Benchmark for LuCoC2 (Amm2)

Debye temperature. In the lab it is 444 K (orthorhombic CeNiC2-type, calorimetric, low temperature specific heat). Calculations give 505 K with DFT-LDA, 432 K with vdW-DF2, 444 K with BLYP, 493 K with r²SCAN, 492 K with vdW-DF-cx, 514 K with HSE06+D3, 469 K with B3LYP, 497 K with revPBE+D3, 496 K with PBE0, 485 K with optB86b-vdW, 494 K with GGA-PBEsol, 483 K with rev-vdW-DF2, 474 K with GGA-PBE and 495 K with HSE.

Band gap. Experiment gives 0 eV (a metal, no gap). Calculations give 0.00 eV with DFT-LDA, 0.00 eV with r2SCAN+SOC, 0.00 eV with r2SCAN+rVV10, 0.00 eV with HSE, 0.00 eV with PBEsol+DMFT, 0.00 eV with revTPSS, 0.00 eV with GGA-PBE, 0.00 eV with SCAN+rVV10, 0.00 eV with r²SCAN, 0.00 eV with GGA-PBEsol and 0.00 eV with N12.